First-principles data

In experiments on Ag2MoO4 (Fd-3m), the volume is 14.45 Å³/atom (298 K, diffraction). When cubic Ag2MoO4 is calculated with r2SCAN+rVV10, the mean atomic volume is 14.1 Å3/atom.